First-principles data

With DFT (r2SCAN), we obtain for CaRhAl4Si2 (P4/mmm) a calculated band gap of 0.00 eV.
With hybrid DFT (HSE06), we obtain for orthorhombic Y<sub>3</sub>AlO<sub>6</sub> (No. 36) (temperature: 300) a lattice thermal conductivity in its best direction at 300 K by the Boltzmann equation in HSE06 of 5.88 W/(m K), a mean lattice thermal conductivity with one isotope of each element at 300 K by the Boltzmann equation in HSE06 of 4.56 W/(m K), a share of the heat-carrying phonons' scattering that is by four-phonon collisions at 300 K by the Boltzmann equation in HSE06 of 6.9 %, a free path beyond which half of the heat is carried at 300 K by the Boltzmann equation in HSE06 of 35.8 nm, a lattice thermal conductivity along a at 300 K by the Boltzmann equation in HSE06 of 4.58 W/(m K) and a lattice thermal conductivity along b at 300 K by the Boltzmann equation in HSE06 of 3.22 W/(m K).
With Boltzmann equation in r²SCAN, with S's mass set to 127.6, we obtain for tetragonal Zn<sub>2</sub>TeS (No. 122) (temperature: 300, mass of: S, mass: 127.6) a share of the lattice thermal conductivity that is tunnelling between modes at 300 K by the Boltzmann equation in r2SCAN, with one element's mass changed of 1.61 %, a share of the heat-carrying phonons' scattering that is by four-phonon collisions at 300 K by the Boltzmann equation in r2SCAN, with one element's mass changed of 13.7 %, a free path beyond which half of the heat is carried at 300 K by the Boltzmann equation in r2SCAN, with one element's mass changed of 148.3 nm, a lattice thermal conductivity along a at 300 K by the Boltzmann equation in r2SCAN, with one element's mass changed of 14.24 W/(m K), a lattice thermal conductivity along b at 300 K by the Boltzmann equation in r2SCAN, with one element's mass changed of 14.24 W/(m K) and a lattice thermal conductivity along c at 300 K by the Boltzmann equation in r2SCAN, with one element's mass changed of 14.03 W/(m K).
With hybrid DFT (HSE06), we obtain for Ba4Hf3TiO12 (P4/mmm) (remark: without LO-TO splitting) a highest zone-center phonon of 731 cm-1.
With r²SCAN's bands fitted to HSE06's (with spin-orbit coupling), we obtain for hexagonal HgAs<sub>2</sub> (No. 194) (temperature: 600, bands: hse06, doping: 21) a band gap of the bands used, in HSE06 with spin-orbit coupling, negative for an overlap of 0.81 eV.
With DFT (r2SCAN), we obtain for orthorhombic Cu<sub>5</sub>Ge<sub>2</sub> (No. 63) a width of the hyperbolic range of photon energy of 0.00 eV, a chroma C* of 12, a lightness L* of 85.9, a redness a* of 7, a yellowness b* of 10 and a least plasma energy over polarisations of 5.98 eV.
With AMSET without the carriers' screening of phonons (r²SCAN's bands fitted to HSE06's, with spin-orbit coupling), we obtain for tetragonal KInTe<sub>2</sub> (No. 140) a share of polar phonons in the pure crystal's scattering of electrons at 600 K of 99 %, a ratio of the best axis's peak power factor with electrons at 600 K by AMSET to the worst axis's at that doping of 3.3, a peak power factor with electrons at 600 K by AMSET along the best axis of 14.8 μW/(cm K²), a conductivity with 10¹⁹ electrons per cm³ at 600 K by AMSET of 52 S/cm and a mobility with 10¹⁹ electrons per cm³ at 600 K by AMSET of 32 cm²/(V s).
In the lab, BaZnO2 (P3121) shows a volume of 16.84 Å³/atom (diffraction). Calculations on trigonal BaZnO<sub>2</sub> (No. 152) with DFT (r2SCAN) yield a volume of 16.8 Å³/atom.
Calculations on a (017) slab of orthorhombic NbW<sub>2</sub>B<sub>4</sub> (No. 71) with DFT (r2SCAN) yield a surface energy of 2.71 J/m2.
Calculations on monoclinic AgPtO<sub>2</sub> (No. 10) with DFT (r2SCAN) yield a formation energy of -0.45 eV/atom.
With hybrid DFT (HSE06), we obtain for orthorhombic Al<sub>4</sub>CO<sub>4</sub> (No. 36) (temperature: 300) a lattice thermal conductivity in its best direction at 300 K by the Boltzmann equation in HSE06 of 60.58 W/(m K), a mean lattice thermal conductivity with one isotope of each element at 300 K by the Boltzmann equation in HSE06 of 48.64 W/(m K), a share of the heat-carrying phonons' scattering that is by four-phonon collisions at 300 K by the Boltzmann equation in HSE06 of 3.0 %, a free path beyond which half of the heat is carried at 300 K by the Boltzmann equation in HSE06 of 204.1 nm, a lattice thermal conductivity along a at 300 K by the Boltzmann equation in HSE06 of 60.58 W/(m K) and a lattice thermal conductivity along b at 300 K by the Boltzmann equation in HSE06 of 37.91 W/(m K).
With DFT (r2SCAN), we obtain for trigonal Sc<sub>2</sub>Hf<sub>3</sub>N<sub>4</sub> (No. 164) a volume of 12.8 Å³/atom.
Calculations on tetragonal Ag<sub>3</sub>Pb (No. 139) with r²SCAN, with independent particles yield a film's extinction coefficient k at 193 nm of 1.50 and a film's refractive index n at 193 nm of 0.96.
With DFT (r2SCAN), we obtain for Hf2NbMn3 (Amm2) (no spin) a density of 11.15 g/cm³, a cohesive energy of 4.75 eV/atom and a states at Fermi level of 0.834 per eV per atom.
Calculations on tetragonal Hf<sub>2</sub>Au (No. 139) with DFT (r2SCAN) yield a magnetic moment of 0.00 μB/atom.
With r²SCAN+rVV10, we obtain for monoclinic CaBr<sub>2</sub>·2H<sub>2</sub>O (No. 12) a volume of 16.4 Å³/atom.
With DFT (r2SCAN), we obtain for a (10-13) slab of hexagonal ZrTi<sub>2</sub>N (No. 194) a surface energy of 1.89 J/m2.
When CuGaTe2 (I-42d) is measured, the band gap is 1.24 eV (300 K, p-type). Calculations on chalcopyrite CuGaTe<sub>2</sub> with r²SCAN+rVV10 yield a calculated band gap of 0.79 eV.
With r²SCAN+U, we obtain for a (-111) slab of triclinic SrMgMn(PO<sub>4</sub>)<sub>2</sub> (No. 2) a surface energy of 0.64 J/m2.
Calculations on the (11-23) surface of Hf2NiGa3 (R-3m) (no spin) with DFT (PBEsol) yield a work function of 4.15 eV.
Calculations on monoclinic Hf<sub>2</sub>V<sub>2</sub>C<sub>3</sub> (No. 12) with DFT (r2SCAN) yield a density of 9.71 g/cm³, an energy above competing phases of 23 meV/atom and a states at Fermi level of 0.37 per eV per atom.
Calculations on tetragonal BaWO<sub>4</sub> with strained cells' levels (r²SCAN, without spin-orbit coupling) yield an electrons' deformation potential of 1.0 eV.
With the Boltzmann equation for a metal (on r²SCAN's electron-phonon coupling, with PBEsol's spin-orbit correction), we obtain for hexagonal Hf<sub>2</sub>CAs (No. 194) a mean free path of electrons at 300 K of 4.2 nm, a phonon-limited resistivity at 300 K of 34.45 μΩ cm, a resistivity at 300 K of a square wire 8 nm wide in r2SCAN, with any correction for spin-orbit coupling of 35.4 μΩ cm, a Drude lifetime of the electrons at 300 K in r2SCAN, with any correction for spin-orbit coupling of 7.4 fs, a ratio of the highest to the lowest resistivity by direction in r2SCAN, with any correction for spin-orbit coupling of 3.96 and a phonon-limited resistivity at 300 K along the best direction in r2SCAN, with any correction for spin-orbit coupling of 25.86 μΩ cm.
Calculations on a (10-14) slab of rhombohedral LiGe<sub>3</sub>SbTe<sub>5</sub> (No. 160) with r²SCAN+rVV10 (remark: may be polar) yield a surface energy of 0.43 J/m2.